{"compound": "InGa2AlP4", "space_group": "I-4", "method": "MS-B86bl", "E_form [eV atom⁻¹]": -0.41}
{"compound": "Ta2CrCu", "space_group": "Fm-3m", "method": "r2SCAN", "density [g cm⁻³]": 13.38, "nearest-neighbor distance averaged over all atoms [Å]": 2.680, "lattice parameter a [Å]": 6.189, "average distance from the Cu site to its 8 nearest neighbors [Å]": 2.680}
{"compound": "Li3Pd4Sc", "space_group": "Im-3m", "method": "PBEsol", "density [g cm⁻³]": 7.277, "nearest-neighbor distance averaged over all atoms [Å]": 2.631, "lattice parameter a [Å]": 6.076, "mean interatomic distance between scandium and its 8 nearest neighbouring atoms [Å]": 2.631, "mean interatomic distance between lithium and its 8 nearest neighbouring atoms [Å]": 2.631}
{"compound": "1T-SiTe2", "space_group": "P-3m1", "system": "-1% uniaxial strain along [11-20]", "method": "optB88-vdW", "lowest ω_opt(Γ) (< 0 if imaginary) [cm^-1]": 84.51}
{"compound": "Cd2Hg2S5Zn", "space_group": "I-4m2", "system": "-1.5% (001) biaxial strain", "method": "r2SCAN+rVV10", "mean atomic volume [Å³ per atom]": 23.8}
{"compound": "Ge2V2Y", "space_group": "I4/mmm", "method": "HSE06", "computed electronic band gap [eV]": 0.00}
{"compound": "Ir", "system": "under uniaxial strain of -0.8% in the [110] direction", "method": "r2SCAN", "average DOS within approximately ±0.2 eV of the Fermi level [states/eV per atom]": 0.872, "⟨v_F⟩ [10⁵ m/s]": 8.195, "intraband plasma frequency ω_p (isotropic average) [eV]": 10.87, "orientation-averaged ρλ product [10⁻¹⁶ Ω m²]": 3.706, "strain energy per atom [meV/atom]": 1.766, "uniaxial stress (+ tensile, − compressive) [GPa]": -5.117, "observed": "Ir (Fm-3m): product of resistivity and mean free path = 3.8 10⁻¹⁶ Ω m² (film, 295 K, by Fuchs' model, Fuchs-Sondheimer fit of resistivity against thickness)"}
{"compound": "ordered Sc0.5In0.5N", "space_group": "R3m", "method": "PET-MAD-S 1.6+D3(BJ) (machine-learned potential)", "polycrystalline shear modulus in the Voigt-Reuss-Hill approximation [GPa]": 47.58, "VRH Young's modulus [GPa]": 128.1, "elastic stiffness c11 [GPa]": 226.5, "elastic stiffness c12 [GPa]": 106.3, "elastic stiffness c13 [GPa]": 85.92, "elastic stiffness c33 [GPa]": 237.5}
{"compound": "Y2In2AlN5", "space_group": "R-3m", "method": "PBEsol", "Θ_D (elastic) [K]": 523.4}
{"compound": "AgTi3", "space_group": "P6_3/mmc", "method": "SevenNet-l3i5 (machine-learned potential)", "remark": "doubtful: it relaxed to a cell whose proportions differ from the given one's by over 8%", "highest Γ-point phonon frequency of the simulation cell [cm^-1]": 197.2, "mixing energy relative to Ti and Ag in the P63/mmc structure [meV/atom]": -22.58}
{"compound": "KNaNb2O6", "space_group": "Pm", "system": "-2.25% (001) biaxial strain", "method": "r2SCAN+D3(BJ)", "average ε_∞": 4.688, "directionally averaged long-wavelength refractive index": 2.165, "observed": "Na0.5K0.5NbO3 (alloy, Amm2): refractive index = 2.23 (film, at 670 nm, along c, 298 K, approximate value, waveguide refractometry); unstrained KNaNb2O6 (alloy, Amm2): electronic permittivity = 4.8 (99% dense, 295 K, oscillator fit to infrared reflectivity and THz spectra)"}
{"compound": "NTi", "space_group": "P-62m", "method": "r2SCAN", "mean atomic volume [Å³ per atom]": 10.5, "observed": "NTi (Fm-3m): volume = 9.51 Å³/atom (diffraction)"}
{"compound": "BaCuMg", "space_group": "P4/nmm", "method": "r2SCAN", "density [g cm⁻³]": 4.106, "nearest-neighbor distance averaged over all atoms [Å]": 2.955, "lattice parameter a [Å]": 4.368, "lattice parameter c [Å]": 9.548, "average distance from the Cu site to its 4 nearest neighbors [Å]": 2.737}
{"compound": "InSbSn", "space_group": "P6_3mc", "method": "PET-MAD-S 1.6 (machine-learned potential)", "lowest ω_opt(Γ) (< 0 if imaginary) [cm^-1]": 42.74}
{"compound": "CrO4Sr", "space_group": "I4_1/amd", "system": "constrained to the CaCrO4 lattice", "method": "LAK", "computed electronic band gap [eV]": 2.61, "observed": "unstrained CrO4Sr (P21/c): band gap = 2.44 eV (powder, UV-visible diffuse reflectance)"}
{"compound": "triclinic MgMoO6Sr2", "method": "r2SCAN", "computed electronic band gap [eV]": 2.57, "observed": "optical gap = 2.7 eV (at room temperature, from the onset of optical absorption)"}
{"compound": "AsGaInP", "space_group": "P3m1", "method": "r2SCANh", "computed smallest direct gap [eV]": 0.940}
{"compound": "MoV3", "space_group": "P4/mmm", "method": "HISS+SOC", "computed electronic band gap [eV]": 0.00}
{"compound": "Ba2Mg3Si", "space_group": "R-3m", "method": "SevenNet-0 (machine-learned potential)", "polycrystalline shear modulus in the Voigt-Reuss-Hill approximation [GPa]": 12.87, "VRH Young's modulus [GPa]": 33.85, "elastic stiffness c11 [GPa]": 49.83, "elastic stiffness c12 [GPa]": 24.18, "elastic stiffness c13 [GPa]": 21.39, "elastic stiffness c33 [GPa]": 41.86}
{"compound": "PtSiTi", "space_group": "F-43m", "system": "at 6 gigapascals", "method": "SCAN+rVV10", "mean atomic volume [Å³ per atom]": 16.0}
{"compound": "AgSO3", "space_group": "P21/m", "method": "PBEsol", "hole effective mass (harmonic mean over directions) [m_e]": 1.357, "polycrystalline shear modulus in the Voigt-Reuss-Hill approximation [GPa]": 18.06, "VRH Young's modulus [GPa]": 48.46, "VRH Poisson's ratio": 0.341, "aggregate compressional wave velocity V_P [km/s]": 3.867}
{"compound": "AuMg3Rh2", "space_group": "Cmmm", "method": "AM05", "computed electronic band gap [eV]": 0.00}
{"compound": "SrMgPtGe2", "space_group": "I-4m2", "method": "PBEsol", "mean atomic volume [Å³ per atom]": 20.1}
{"compound": "ScGa2AlN4", "space_group": "Pmm2", "method": "DD-PBE0", "computed electronic band gap [eV]": 3.91}
{"compound": "BaGa2Pt2", "space_group": "I4/mmm", "method": "PBEsol", "K_0 [GPa]": 92}
{"compound": "BiK2Se4Y", "space_group": "P2/m", "method": "r2SCAN", "average ε_∞": 6.229, "directionally averaged long-wavelength refractive index": 2.496}
{"compound": "PSi", "space_group": "P-3m1", "system": "-0.5% (0001) biaxial strain", "method": "rev-vdW-DF2", "computed smallest direct gap [eV]": 1.914, "observed": "unstrained PSi (Cmc21): band gap = 1.71 eV"}
{"compound": "Cr2Tl", "space_group": "I4/mmm", "method": "mBEEF", "E_form [eV atom⁻¹]": 0.72}
{"compound": "AlN", "space_group": "F-43m", "system": "+3% uniaxial strain along [001]", "method": "MS-B86bl", "computed smallest direct gap [eV]": 4.237, "observed": "AlN (F-43m): smallest direct gap = 5.93 eV (film, spectroscopic ellipsometry)"}
{"compound": "YAgSe2", "space_group": "C2/m", "system": "+0.5% biaxial strain in the (010) plane", "method": "LDA", "strain energy per atom [meV/atom]": 0.348, "average in-plane stress (tensile positive) [GPa]": 0.443}
{"compound": "AgC4N4Ni", "space_group": "Cmcm", "method": "r2SCAN+rVV10", "remark": "doubtful", "hole effective mass (harmonic mean over directions) [m_e]": 2.691}
{"compound": "TaV4Mo3", "space_group": "P4/mmm", "method": "PBEsol", "K_0 [GPa]": 230}